DFT results

layered hexagonal MgMoN2, +2% strain along [0001], no Poisson relaxation
functional: TM
energy relative to the unstrained cell: 5.990 meV/atom
uniaxial stress, positive in tension: 10.19 GPa

Li2RbPSeS3 (Cm, #8)
functional: r2SCAN
density: 2.711 g/cm³
mean distance to the nearest neighbour: 2.341 Å
lattice constant a: 8.400 Å
lattice constant b: 9.345 Å
lattice constant c: 6.269 Å
β of the conventional cell: 130.5 °

NbMnPt2 (I4/mmm, #139)
functional: PBEsol+DMFT
remark: not the ground state
largest lasting moment of a d shell in the paramagnet: 3.234 μB
largest instantaneous moment of a d shell: 3.465 μB

ScAlO3 (P21/m)
functional: PET-OMAD-S (machine-learned potential)
volume: 11.8 Å³/atom
observed: ScAlO3 (Pnma): volume 9.30 Å³/atom (283 K, diffraction)

Cs4ZnP2 (R-3m, #166), ε_biax = -0.8% in the (0001) plane
functional: PBEsol
static permittivity: 9.4

AgHg2AlTe4 (I-42m, #121)
functional: PET-OMat-S+D3(BJ) (machine-learned potential)
elastic constant C44: 20.78 GPa
Poisson's ratio (Hill average): 0.355
longitudinal speed of sound in a polycrystal: 3.038 km/s
transverse speed of sound in a polycrystal: 1.441 km/s
elastic Debye temperature: 151.2 K

TaW3Mo4 (Pmmm, #47), ε_biax = +0.75% in the (100) plane
functional: HISS
density of states within about 0.2 eV of the Fermi level: 0.355 states/eV per atom
mean in-plane stress, positive in tension: 4.710 GPa

CCl2F2 (Fdd2), at 3 GPa
functional: HSE06+D3(BJ)
remark: without LO-TO splitting
top optical phonon: 1177 cm-1

RbScS2 (P6_3/mmc, #194)
functional: r2SCAN
volume: 24.3 Å³/atom
observed: RbScS2 (R-3m): volume 23.98 Å³/atom (293 K, diffraction)

Co2AlGe (P4/mmm, #123), at the lattice parameters of Co2AlSi
functional: HSE12s
net moment: 0.44 μB/atom

GaAlAsSb (Pmm2), -2.4% biaxial strain in the (001) plane
functional: PBEsol
remark: doubtful: the gap is so narrow that the bands may be crossed or inverted
calculated band gap: 0.07 eV

TiNbAl2 (Fm-3m), on the lattice of TiNbRu2
functional: SCAN
mean Fermi velocity: 4.124 10⁵ m/s